Computed values

[HSE06+D3] N (P6_3/mmc), +4.5% uniaxial strain along [11-20] (remark: without LO-TO splitting): highest-frequency Γ mode without LO–TO splitting = 2556 cm⁻¹; vs experimental value: unstrained N2 (Pa-3): highest zone-centre phonon 2328 cm⁻¹ (Raman)